Calculated properties

W2RuNi2Si4 in No. 156 by DFT-r2SCAN -> volume 15 Å³/atom
CV2 in P-3m1, +2.4% uniaxial strain along [0001] by GFN1-xTB (tight binding) -> volume 11 Å³/atom; vs experiment: unstrained CV2 (Pbcn): volume = 10.99 Å³/atom (diffraction)